Calculated properties

PBE predicts that Pb2W [P6_222, no. 180] ((0001) biaxial strain, ε∥ = +2%, ε⊥ = 0) has a calculated band gap Eg of 0.00 eV. r²SCAN gives Ni2GeSi [P21/m] (at 6 GPa) a calculated band gap Eg of 0.00 eV. HSE06@PBE predicts that ordered GaP0.5As0.5 [P3m1, no. 156] (+4.5% isotropic strain within the (0001) plane) has a calculated band gap Eg of 0.91 eV. As measured, unstrained GaP0.5As0.5 (alloy, F-43m) has a band gap of 2.0 eV (300 K). PBE predicts that Sr2Fe2O5 [Ima2] (spins alternating (100) planes) has a calculated band gap Eg of 0.00 eV. Experiment gives Sr2Fe2O5 (Ima2) a band gap of 2.0 eV (film, optical transmission edge). HSE06@PBE gives ordered Hf0.5Zr0.5O2 [Pc, no. 7] (-3% isotropic strain within the (001) plane) a calculated band gap Eg of 5.99 eV. HSEsol predicts that Na4LiBr5 [I4/mmm] has a calculated band gap Eg of 5.12 eV. HSE06@PBE gives a sheet of GeBrI a calculated band gap Eg of 3.06 eV. r²SCAN gives CrO3 [Ama2] (+1.6% biaxial strain in the (010) plane, other dimensions held) a calculated band gap Eg of 2.32 eV. Measurements on unstrained CrO3 (Ama2) find an optical gap of 2.0 eV. r²SCAN predicts that In2BSb3 [P-3m1, no. 164] (-1% isotropic strain within the (11-20) plane) has a calculated band gap Eg of 0.00 eV. HSE06@PBE gives Ge2BiSb3Te8 [Cm, no. 8] (-2.4% uniaxial strain parallel to [100]) (remark: doubtful: the k-points may have missed a band edge, or a crossing of bands) a calculated band gap Eg of 0.35 eV. PBE0@PBE gives ordered W0.5Mo0.5S0.75Te1.25 [Pm, no. 6] (remark: doubtful: the step to a band edge, which was taken from another method's bands, may not hold here) a calculated band gap Eg of 1.44 eV. PBE+D3(BJ) predicts that a 2D form of In6Se5S has a calculated band gap Eg of 1.56 eV.